{"compound": "rhombohedral TiNbC", "space_group": "R3m", "system": "phosphorus-for-carbon substitution (P_C) (site 2 of 2), sublattice concentration 1/8", "method": "DFT-LDA", "density of states within about 0.4 eV of the Fermi level [states/eV per atom]": 0.672}
{"compound": "orthorhombic BaZnO₂", "space_group": "Pna2₁", "measured": "BaZnO2 (P3121): volume = 17.00 Å³/atom (diffraction)", "method": "SevenNet-l3i5 (machine-learned potential)", "volume [Å³ per atom]": 17.9}
{"compound": "tetragonal Na₂AgAsS₄", "space_group": "I4̄", "system": "(100) facet, film 10.5 angstroms in thickness", "method": "SevenNet-l3i5 (machine-learned potential)", "surface energy [J/m²]": 0.14}
{"compound": "HP3-SiS₂", "system": "antimony-for-silicon substitution (Sb_Si), sublattice concentration 1/8", "method": "HSE06 hybrid DFT", "calculated widest gap near the Fermi level [eV]": 1.508, "calculated gap between filled and empty levels [eV]": 0.631, "net spin moment of the cell [μB]": 1, "largest spin moment on one atom [μB]": 0.134}
{"compound": "trigonal Ir₂In₃", "space_group": "P3̄m1", "system": "(0001) facet, film 16.5 angstroms in thickness", "method": "DFT (PBEsol)", "calculated band gap [eV]": 0.00}
{"compound": "tetragonal Nb₁₄ZnSn", "space_group": "P4/mmm", "system": "neutral niobium monovacancy (V_Nb) (site 3 of 5), 32-atom simulation cell, with respect to the elemental phases", "method": "r2SCAN+D3(BJ)-ATM", "defect formation energy [eV]": 1.74}
{"compound": "rhombohedral GeTe", "system": "sodium-for-germanium substitution (Na_Ge), sublattice concentration 1/16", "method": "r2SCAN meta-GGA", "lattice constant a [Å]": 4.187, "mean distance from the doped site to its 6 nearest neighbours [Å]": 3.119, "change in volume per atom [%]": -0.252}
{"compound": "BaO", "system": "thin film exposing the (101̄0) face, ≈8-Å-thick layer", "method": "r2SCAN meta-GGA", "ionization potential [eV]": 2.89}
{"compound": "monoclinic CdHg₂C₃N₆", "space_group": "C2/m", "method": "DFT (PBEsol)", "mean electron mass [electron masses]": 0.63}
{"compound": "tetragonal BaPt₄Si₄", "space_group": "I4/m", "system": "(100) facet, film 12.7 angstroms in thickness", "method": "r2SCAN meta-GGA", "surface energy [J/m²]": 1.27}
{"compound": "monoclinic AgAl", "space_group": "C2/m", "method": "vdW-DF-C09", "density of states within about 0.2 eV of the Fermi level [states/eV per atom]": 0.271}
{"compound": "monoclinic Y₂ScWHf₃N₈", "space_group": "C2/m", "method": "DFT (PBEsol)", "density of states within about 0.4 eV of the Fermi level [states/eV per atom]": 0.290, "energy of mixing from Sc3WHf3N8 and Y3WHf3N8 in the R-3m structure [meV/atom]": 15.56}
{"compound": "tetragonal LaRu₂Ge₂", "space_group": "I4/mmm", "system": "(100) facet, film 4.3 angstroms in thickness", "method": "HSE12s", "work function [eV]": 4.17}
{"compound": "beta-quartz GeO₂", "measured": "GeO2 (P42/mnm): volume = 9.26 Å³/atom (diffraction)", "method": "rigid-ion Morse (force field)", "volume [Å³ per atom]": 17.1}
{"compound": "monoclinic Zr₂Ti₃Ge₄", "space_group": "P2₁/c", "system": "(010) facet, film 10.3 angstroms in thickness", "method": "DFT-LDA", "remark": "doubtful: it includes the strain energy of another functional's geometry", "surface energy [J/m²]": 2.41}
{"compound": "rhombohedral CdZn₆Se₃Te₄", "space_group": "R3m", "system": "neutral tellurium antisite on the selenium site (Te_Se) (site 1 of 3), supercell size: 42 atoms", "method": "PBEsol+D3(BJ)", "calculated gap between filled and empty levels [eV]": 0.129}